DFT results

nitratine (NaNO3) (R-3c), -3% equibiaxial strain in (0001) by PBE+D3 → V/N 12.3 Å³ per atom [measured: unstrained NaNO3 (R-3c): volume = 12.48 Å³/atom (293 K, diffraction)]